DFT results

CdTiBr$_{6}$ (R$\bar{3}$, no. 148) by HSE06 -> calculated lowest direct band-gap energy E$_{dir}$ 2.327 eV
MgZn$_{3}$Hg$_{2}$S$_{2}$Se$_{4}$ (Cm, no. 8) by TM -> calculated lowest direct band-gap energy E$_{dir}$ 0.730 eV
C$_{14}$H$_{24}$Sn$_{2}$ (C2/m, no. 12) by HISS -> calculated lowest direct band-gap energy E$_{dir}$ 6.162 eV, m$_{h}$* (harmonic average over directions) 2.663 m₀
CuPS$_{3}$ (P4$_{2}$/mnm, no. 136), at 2 GPa by HSE06 -> calculated lowest direct band-gap energy E$_{dir}$ 2.492 eV, m$_{h}$* (harmonic average over directions) 1.216 m₀; vs experiment: CuPS3 (P42/mnm) at ambient pressure: band gap 2.2 eV (298 K, UV-vis diffuse reflectance)
CuAuAl$_{2}$Se$_{4}$ (I$\bar{4}$, no. 82) by HSE06 -> calculated lowest direct band-gap energy E$_{dir}$ 1.773 eV
Cs$_{2}$Rh$_{2}$NiS$_{4}$ (Cmme, no. 67) by r2SCAN0 -> calculated lowest direct band-gap energy E$_{dir}$ 1.232 eV
Au$_{2}$ClF$_{3}$ (C2, no. 5), +1.8% shear strain between [001] and [010] by r2SCAN+D3(BJ) (remark: doubtful: the gap is so narrow that the bands may be crossed or inverted) -> calculated lowest direct band-gap energy E$_{dir}$ 0.235 eV
Rb$_{3}$RhH$_{6}$ (Fm$\bar{3}$m, no. 225) by AM05 -> calculated lowest direct band-gap energy E$_{dir}$ 2.945 eV
KVN$_{2}$ (Fd$\bar{3}$m, no. 227), on the lattice of RbVN2 by HSE03 -> calculated lowest direct band-gap energy E$_{dir}$ 1.098 eV
InP, +2.25% shear strain between [001] and [110] by GLLB-SC -> calculated lowest direct band-gap energy E$_{dir}$ 1.279 eV; vs experiment: unstrained InP (zincblende, F-43m): band gap 1.29 eV (300 K)
SbIn3S6 (P21/m) by HSE06 -> calculated lowest direct band-gap energy E$_{dir}$ 2.345 eV
Ca$_{2}$LaNbO$_{6}$ (C2/m, no. 12), on the lattice of Sr2LaNbO6 by GW (G0W0 from r2SCAN) -> calculated lowest direct band-gap energy E$_{dir}$ 4.739 eV